crystal  space group  system  theory  remark  result  experiment
orthorhombic tridymite (SiO₂)  C222₁  at a pressure of 4.5 GPa  MACE-MPA-0 (machine-learned potential)  -  volume 13.4 Å³/atom  SiO2 (C2221) at ambient pressure: volume 15.08 Å³/atom (diffraction)
SrMgPtGe2  I-4m2  +0.75% biaxial strain in the (001) plane  DFT-r2SCAN  -  lowest optical phonon at the zone centre (negative if imaginary) 68.36 cm⁻¹  -
Sc3AlN4  I4/mmm  at 5 GPa  DFT-r2SCAN  -  volume 10.5 Å³/atom  -
ordered CaIn₀.₅Ga₀.₅N  P4mm  at a pressure of 3 GPa  DFT (LDA)  -  density of states within about 0.2 eV of the Fermi level 0.136 states/eV per atom  -
Ir₂PdLi₃  Cmmm  -  DFT-PBEsol  without LO-TO splitting  top optical phonon 540 cm-1  -
LaCu₂Zn₂  I4/mmm  +3% (110) biaxial strain  DFT-HSE06  -  density of states within about 0.2 eV of the Fermi level 0.502 states/eV per atom; energy relative to the unstrained cell 5.233 meV/atom; mean in-plane stress, positive in tension 2.063 GPa  -
CuAgGe₂N₂O₂  Pm  -  DFT-HSE06  -  energy of formation -0.54 eV/atom  -
Ni₅GeAs  P4/mmm  -  SevenNet-l3i5 (machine-learned potential)  -  volume 12.3 Å³/atom  -
TaSn₃S₅Se₃  Pm  constrained to the VSn₃S₅Se₃ lattice  r2SCAN+rVV10  -  density of states within about 0.4 eV of the Fermi level 0.165 states/eV per atom  -
B2 CoFe  Pm-3m  -  HISS  without LO-TO splitting  top optical phonon 284 cm-1  -
zinc-blende MgSe  F-43m  +1.2% biaxial strain in the (111) plane  DFT-HSE06  -  calculated band gap 3.49 eV  unstrained MgSe (zinc blende, F-43m): band gap 4.05 eV (300 K)
Sc₃PdGa₃Ge₂  P-62m  -  LAK  -  volume 18.0 Å³/atom  -
BaPb₃S₄  Cmmm  uniaxial [010] strain of +1.6%, laterally clamped  DSH  -  calculated smallest direct gap 1.522 eV  -
CrWPt8Pd2  Fmmm  -  r2SCAN+rVV10  -  volume 14.9 Å³/atom  -
LuAlBr₄Cl₂  C2  -  rVV10  -  energy of formation -1.84 eV/atom  -
CaSnO₂  Pmmn  -  WC  -  calculated band gap 0.61 eV  -
LuCoH₆  R-3m  +0.75% (0001) biaxial strain  DFT-r2SCAN  -  lowest optical phonon at the zone centre (negative if imaginary) 65.12 cm⁻¹; mean electronic relative permittivity 7.290; long-wavelength refractive index (mean over directions) 2.700; birefringence (extraordinary less ordinary index) 0.135  -
cinnabar-phase CdTe  -  under uniaxial strain of +1% in the [1-100] direction  DFT (LDA)  -  lowest optical phonon at the zone centre (negative if imaginary) 10.96 cm⁻¹  -
TaVGa2  Amm2  +1.6% biaxial strain in the (001) plane  DFT-PBEsol  -  lowest optical phonon at the zone centre (negative if imaginary) 75.87 cm⁻¹  -
ordered Mg₀.₇₅Cd₀.₂₅Se₀.₅Te₀.₅  R3m  -  DFT-PBEsol  -  bulk modulus 42 GPa  -
RaNiBr₆  R-3m  constrained to the RaPdBr₆ lattice  SCAN  -  density of states within about 0.2 eV of the Fermi level 0.329 states/eV per atom  -
CaSnSe₂  P4/mmm  -  PET-MAD-S 1.6 (machine-learned potential)  -  elastic constant C44 20.12 GPa; Poisson's ratio (Hill average) 0.264; longitudinal speed of sound in a polycrystal 4.321 km/s; transverse speed of sound in a polycrystal 2.448 km/s; elastic Debye temperature 270.7 K  -
Na₂MnSnCl₆  R3  -  DFT-HSE06  -  lowest optical phonon at the zone centre (negative if imaginary) 71.95 cm⁻¹  -
ordered AlAs₀.₅Sb₀.₅  P-4m2  -  DFT-HSE06  -  calculated smallest direct gap 1.354 eV; hole mass (harmonic mean over directions) 0.222 m_e; shear modulus (Hill average) 37.89 GPa; Young's modulus (Hill average) 95.10 GPa; elastic constant C11 121.9 GPa; elastic constant C12 24.94 GPa  -